Simulation summary

We ran GGA-PBE on HgLi6Cl8 (Fm-3m, cubic) and found that its atomic volume is 19.3 A^3/atom.
When ZnSiN2 (P3m1, trigonal) is calculated with GGA-PBEsol, the CBM effective mass is 0.25 m_0.
We ran GGA-PBEsol on Pt6CoMn (P4mm, tetragonal) ([100] axis strained by +1.5%, remaining dimensions unchanged) and found that its net spin moment is 0.00 Bohr magnetons per atom.
We ran r2SCAN meta-GGA on a two-dimensional crystal of PtSe2 (biaxially strained in plane by +4.8%) and found that its ionization energy is 5.90 eV.
When C14 Os2Y (P63/mmc, hexagonal) (-4.5% (0001) biaxial strain) is calculated with TPSS, the electronic density of states near the Fermi level (within about 0.4 eV) is 0.695 states/eV per atom.
When ordered Ge0.4Si0.6 (C2/m, monoclinic) (+2% biaxial strain in (001), no Poisson relaxation) is calculated with HSE06@PBE, the calculated band gap is 0.92 eV.
We ran DFT-LDA on AgCoFeCr (F-43m, cubic) (at the lattice parameters of CrFeCoZn) (remark: doubtful: the cells may be in different spin or electronic states, so their differences needn't come from the stated change) and found that its highest spin magnetic moment among all atomic sites is 2.179 Bohr magnetons.
When Zn3S2Se (C222) (+2.4% uniaxial strain along [010], other dimensions held) is calculated with GGA-PBE, the average nearest-neighbor distance is 2.430 Å, the shortest S–neighbor distance in the first coordination shell is 2.407 Å and the largest S–ligand distance in the first coordination shell is 2.441 Å.
When Zr4Hf2C3N3 (C2/m, monoclinic) (-2.4% (100) biaxial strain) is calculated with PET-OMAD-S (machine-learned potential), the energy difference ΔE with respect to the unstrained lattice is 22.44 meV per atom and the mean in-plane stress σ_∥ (positive = tensile) is -12.89 GPa.
When spinel Y2CdSe4 (Fd-3m, cubic) (+2.25% [110]/[001] shear strain) is calculated with r2SCAN meta-GGA, the calculated minimum direct band gap is 1.023 eV.
We ran GGA-PBE on PbGeSiS6 (P2, monoclinic) and found that its ΔH_f is -0.12 eV/atom.
When Fe4NiCo3 (Im-3m, cubic) (-4.5% strain applied along the [001] axis) is calculated with EAM (force field), the energy difference ΔE with respect to the unstrained lattice is 4.430 meV per atom and the uniaxial stress σ (positive in tension) is -2.778 GPa.
When ordered MgTe0.25Se0.75 (R3m, rhombohedral) is calculated with RPBE, the lowest ω_opt(Γ) (< 0 if imaginary) is 34.11 cm⁻¹.
We ran GGA-PBEsol on Ca3Ag3PBi2 (P-6) and found that its ΔH_f is -0.65 eV/atom.
When InGa3Al2P6 (Pm) is calculated with GGA-PBE (remark: without LO-TO splitting), the top zone-centre optical mode is 426 cm⁻¹.
We ran MACE-MPA-0 (machine-learned potential) on Ru3PtGe2Si2 (Amm2, orthorhombic) (remark: without LO-TO splitting) and found that its top zone-centre optical mode is 275 cm⁻¹.
When MgAl2SnO6 (R32) is calculated with r2SCAN meta-GGA, the hole eff. mass (directional harmonic avg.) is 0.754 m_0.
We ran GGA-PBEsol on ZrSiO4 (P2, monoclinic) and found that its calculated band gap is 4.50 eV. In experiments on ZrSiO4 (body-centred tetragonal, I41/amd), the band gap is 6.5 eV (approximate).
When MgCuZnO3 (P3m1) is calculated with MACE-MPA-0 (machine-learned potential), the atomic volume is 12.2 A^3/atom.
We ran AM05 on ZB InP and found that its polycrystalline Poisson's ratio ν (Hill average) is 0.280, its Vickers hardness (empirical model) is 5.030 GPa, its longitudinal sound velocity v_l (polycrystalline) is 4.820 km s⁻¹, its v_t (polycrystal) is 2.665 km s⁻¹ and its Debye temperature from elastic wave velocities is 299.1 K. In experiments on it, the Poisson's ratio is 0.36, the hardness is 520 kgf/mm² (zincblende), the longitudinal speed of sound is 5.13 km/s (zincblende, 300 K), the transverse speed of sound is 3.1 km/s and the Debye temperature is 422 K (300 K, calorimetric).
When LaSc2AlN4 (P2/m) is calculated with PET-OMAD-S (machine-learned potential), the lowest ω_opt(Γ) (< 0 if imaginary) is -143.6 cm⁻¹.
When Ti2AlCuO6 (R3, rhombohedral) (-2% strain applied along the [1-100] axis) is calculated with rigid-ion Morse (force field), the atomic volume is 9.4 A^3/atom.
When PdWSi (Cm, monoclinic) is calculated with revTPSS, the electronic density of states near the Fermi level (within about 0.4 eV) is 0.557 states/eV per atom.
We ran r2SCAN meta-GGA on fcc Cu and found that its atomic volume is 11.5 A^3/atom. Experimentally, it has a volume of 11.81 Å³/atom (diffraction).